Calculated properties

cubic Mg2SiO4 (magnesium orthosilicate) in Fd-3m, cubic, Ga(Si) center, doped with 12.5% gallium / LAK / net spin moment of the cell 1 μB / largest spin moment on one atom 0.090 μB
W3S5Se, neutral V(W) center (next to 4 S and 2 Se) in a sheet, periodic cell with 27 atoms / PBEsol / height between the outermost atoms 3.404 Å / mean outward shift of the defect site's first shell of neighbours -0.025 Å / largest shift of a host atom 0.118 Å
rhombohedral Ni8TiGeSi6 in R3, rhombohedral / revTPSS (remark: doubtful: it includes the strain energy of another functional's geometry) / energy of mixing from Ni4GeSi3 and Ni4TiSi3 in the R3 structure -22.19 meV/atom
triclinic K4ZnCd3O6 in P1, triclinic / PBE+D3(BJ) / hole mass (harmonic mean over directions) 0.687 m_e / energy of mixing from K2Cd2O3 and K2Zn2O3 in the P21/c structure 2.549 meV/atom
trigonal MgCdZn2O4 in P3m1, trigonal, neutral H(i) center, periodic cell with 48 atoms / PBE / largest shift of a host atom 1.126 Å
rhombohedral ordered SnSe0.5Te0.5(11-20) slab in R-3m, rhombohedral, 8.7 Å thick film / revTPSS (remark: doubtful: it includes the strain energy of another functional's geometry) / surface energy 0.26 J/m2
wurtzite germanium carbide / PET-MAD-S 1.6 (machine-learned potential) / volume 11.9 Å³/atom
hexagonal ZnTe (zinc telluride) in P6_3mc, hexagonal, neutral V(Te) center (site 2 of 2), Te-rich case, periodic cell with 32 atoms / PBE (remark: doubtful: it includes the strain energy of another functional's geometry) / formation energy 2.59 eV
zinc-blende boron phosphide, Ge(P) center, 1-in-16 replacement / PBEsol / calculated widest gap near the Fermi level 1.068 eV / calculated gap between filled and empty levels 0.000 eV [measured: undoped BP (zinc blende, F-43m): band gap 2.0 eV]
monoclinic NiCu5(010) slab in C2/m, monoclinic, 11.3 Å thick film / PBEsol / mean distance to the nearest neighbour 2.471 Å / distance between the film's outermost nuclei 9.942 Å / shortest distance between two atoms 2.444 Å
FeCu in P4/mmm, (110) surface, 3.5 Å film / PBEsol / magnetic moment 1.42 μB/atom
hexagonal Mn3Ga in P6_3/mmc, hexagonal / PET-OMat-S (machine-learned potential) / volume 12.1 Å³/atom
orthorhombic Hf4CN3 in Cmmm, orthorhombic, B(N) center (site 1 of 2), doped with 8.33% boron / r2SCAN / lattice constant a 6.451 Å / lattice constant b 9.130 Å / lattice constant c 3.226 Å / mean distance from the doped site to its 6 nearest neighbours 2.279 Å / change in volume per atom 1.260 %
orthorhombic chromium orthovanadate(110) slab in Cmcm, orthorhombic, 13.8 Å thick film / PBE / ionization potential 4.62 eV
rhombohedral ordered In0.5Al0.5Sb(11-20) slab in R3m, rhombohedral, 9.1 Å thick film / HSE06@PBE / ionization potential 5.00 eV
HfSSe in C2/m, sheet, 2 layers / HSE06@PBE / electron affinity 4.78 eV
rhombohedral Ga2NAs(11-20) slab in R3m, rhombohedral, 3.6 Å thick film / PBE / electron affinity 3.09 eV
hexagonal TiN (titanium mononitride) in P-6m2, hexagonal, (11-20) surface plane, 8.6 Å thick film / PBEsol / magnetic moment 0.00 μB/atom
rhombohedral NaInF4 in R-3m, rhombohedral / SevenNet-0 (machine-learned potential) / bulk modulus 58 GPa
hexagonal Ba2H3NO6 in P-62m, hexagonal / PBE+D3(BJ) / volume 13.4 Å³/atom [measured: volume 13.09 Å³/atom (150 K, diffraction)]
tetragonal NbSiAs(100) slab in P4/nmm, tetragonal, 8.7 Å thick film / PBE / density of states within about 0.2 eV of the Fermi level 0.477 states/eV per atom
Pd in Fm-3m, (001) surface, 5.9 Å film / r2SCAN / mean distance to the nearest neighbour 2.742 Å / distance between the film's outermost nuclei 3.846 Å / shortest distance between two atoms 2.742 Å
Al4SbAs3 in P-43m / PET-OMAD-S (machine-learned potential) / formation energy -0.33 eV/atom
ferroelectric lithium tantalate in R3c, rhombohedral / HSE06 / calculated band gap 5.19 eV [measured: band gap 4.7 eV]